{"formula": "cubic C3 Hf4 N1", "sg": "Pm3̄m", "xc": "PBEsol", "shear modulus (Hill average) [GPa]": 207.2, "Young's modulus (Hill average) [GPa]": 493.4, "highest zone-centre vibration of the computed cell [cm⁻¹]": 594.9, "energy of mixing from HfC and HfN in the Fm-3m structure [meV/atom]": -50.40, "Poisson's ratio (Hill average)": 0.191, "longitudinal speed of sound in a polycrystal [km/s]": 6.402}
{"formula": "cubic strontium fluoride", "xc": "PBEsol", "shear modulus (Hill average) [GPa]": 34.45, "Young's modulus (Hill average) [GPa]": 89.41, "elastic constant C11 [GPa]": 125.5, "elastic constant C12 [GPa]": 47.76, "elastic constant C44 [GPa]": 31.78, "Poisson's ratio (Hill average)": 0.298, "measured": "shear modulus = 34.6 GPa (fluorite, single crystal), Young's modulus = 90 GPa (cubic, polycrystal, 293 K), C11 = 123.5 GPa (fluorite, single crystal, 300 K, ultrasonic), C12 = 44.63 GPa (single crystal, 300 K), C44 = 30.4 GPa (single crystal), Poisson's ratio = 0.29 (cubic, 293 K, polycrystal average from single-crystal data)"}
{"formula": "tetragonal titanium hydride", "case": "under 3 GPa", "xc": "PET-OMAD-S (machine-learned potential)", "shear modulus (Hill average) [GPa]": 21.71, "Young's modulus (Hill average) [GPa]": 62.31, "elastic constant C11 [GPa]": 226.2, "elastic constant C12 [GPa]": 111.0, "elastic constant C13 [GPa]": 152.9, "elastic constant C33 [GPa]": 161.9}
{"formula": "trigonal ordered CdS₀.₅Se₀.₅", "sg": "P3m1", "xc": "PET-OMAD-S (machine-learned potential)", "shear modulus (Hill average) [GPa]": 15.36, "Young's modulus (Hill average) [GPa]": 42.14, "elastic constant C11 [GPa]": 75.83, "elastic constant C12 [GPa]": 47.41, "elastic constant C13 [GPa]": 40.00, "elastic constant C33 [GPa]": 87.55}
{"formula": "vacancy-ordered double perovskite rubidium hexachloroplatinate", "xc": "r2SCAN", "shear modulus (Hill average) [GPa]": 9.11, "Young's modulus (Hill average) [GPa]": 22.96, "elastic constant C11 [GPa]": 25.22, "elastic constant C12 [GPa]": 11.24, "elastic constant C44 [GPa]": 10.88}
{"formula": "rock-salt calcium sulfide", "sg": "Fm3̄m", "case": "under 3 GPa", "xc": "PET-OMAD-S (machine-learned potential)", "shear modulus (Hill average) [GPa]": 44.70, "Young's modulus (Hill average) [GPa]": 110.6, "elastic constant C11 [GPa]": 162.4, "elastic constant C12 [GPa]": 23.85, "elastic constant C44 [GPa]": 33.09, "Poisson's ratio (Hill average)": 0.237}
{"formula": "cubic lithium sulfide", "case": "(110) biaxial strain, ε = +3%", "xc": "PBEsol", "shear modulus (Hill average) [GPa]": 31.01, "Young's modulus (Hill average) [GPa]": 71.84, "energy relative to the unstrained cell [meV/atom]": 7.402, "mean in-plane stress, positive in tension [GPa]": 2.634, "Poisson's ratio (Hill average)": 0.158}
{"formula": "hexagonal lanthanum oxysulfide", "sg": "P3̄m1", "xc": "PBEsol", "shear modulus (Hill average) [GPa]": 53.44, "Young's modulus (Hill average) [GPa]": 137.6, "elastic constant C11 [GPa]": 174.7, "elastic constant C12 [GPa]": 81.82, "elastic constant C13 [GPa]": 73.16}
{"formula": "tetragonal F1 I1 Rb2", "sg": "P4/mmm", "xc": "PBEsol", "shear modulus (Hill average) [GPa]": 7.00, "Young's modulus (Hill average) [GPa]": 17.87, "highest zone-centre vibration of the computed cell [cm⁻¹]": 128.6, "Poisson's ratio (Hill average)": 0.277, "longitudinal speed of sound in a polycrystal [km/s]": 2.608, "transverse speed of sound in a polycrystal [km/s]": 1.449}
{"formula": "HgZn2S3", "sg": "I-4m2", "xc": "Stillinger-Weber (force field)", "shear modulus (Hill average) [GPa]": 21.75, "Young's modulus (Hill average) [GPa]": 59.62, "elastic constant C11 [GPa]": 117.9, "elastic constant C12 [GPa]": 53.45, "elastic constant C13 [GPa]": 62.00, "elastic constant C33 [GPa]": 100.5}
{"formula": "CsCl-type PdIn", "xc": "PET-OMAD-S (machine-learned potential)", "shear modulus (Hill average) [GPa]": 35.70, "Young's modulus (Hill average) [GPa]": 97.89, "elastic constant C11 [GPa]": 149.7, "elastic constant C12 [GPa]": 114.8, "elastic constant C44 [GPa]": 57.46, "Poisson's ratio (Hill average)": 0.371}
{"formula": "tetragonal B3 In1 P4", "sg": "P4̄m2", "xc": "PET-OMAD-S (machine-learned potential)", "shear modulus (Hill average) [GPa]": 73.46, "Young's modulus (Hill average) [GPa]": 184.5, "elastic constant C11 [GPa]": 220.8, "elastic constant C12 [GPa]": 52.85, "elastic constant C13 [GPa]": 90.20, "elastic constant C33 [GPa]": 229.7}
{"formula": "hexagonal Li1 Na2 Sb1", "sg": "P6₃mc", "xc": "PET-OMAD-S (machine-learned potential)", "shear modulus (Hill average) [GPa]": 5.89, "Young's modulus (Hill average) [GPa]": 16.02, "highest zone-centre vibration of the computed cell [cm⁻¹]": 326.3, "energy of mixing from Na3Sb and Li3Sb in the P63/mmc structure [meV/atom]": 54.00, "Poisson's ratio (Hill average)": 0.360, "longitudinal speed of sound in a polycrystal [km/s]": 3.095}
{"formula": "cubic KTO", "xc": "r2SCAN+rVV10", "shear modulus (Hill average) [GPa]": 136.6, "Young's modulus (Hill average) [GPa]": 338.1, "elastic constant C11 [GPa]": 473.3, "elastic constant C12 [GPa]": 85.12, "elastic constant C44 [GPa]": 107.7, "measured": "shear modulus = 124 GPa, Young's modulus = 316 GPa, C11 = 434.4 GPa (cubic perovskite, single crystal, Brillouin scattering), C12 = 102.7 GPa (cubic perovskite, single crystal, Brillouin scattering), C44 = 109 GPa (at room temperature)"}
{"formula": "cristobalite-type BPO4", "sg": "I-4", "case": "+1% biaxial strain in the (001) plane", "xc": "PBEsol", "shear modulus (Hill average) [GPa]": 58.88, "Young's modulus (Hill average) [GPa]": 130.0, "elastic constant C11 [GPa]": 144.6, "elastic constant C12 [GPa]": -40.18, "elastic constant C13 [GPa]": 40.63}
{"formula": "2H-CuGaO2", "sg": "P63/mmc", "xc": "PBEsol", "shear modulus (Hill average) [GPa]": 62.02, "Young's modulus (Hill average) [GPa]": 165.7, "elastic constant C11 [GPa]": 245.2, "elastic constant C12 [GPa]": 87.65, "elastic constant C13 [GPa]": 107.3}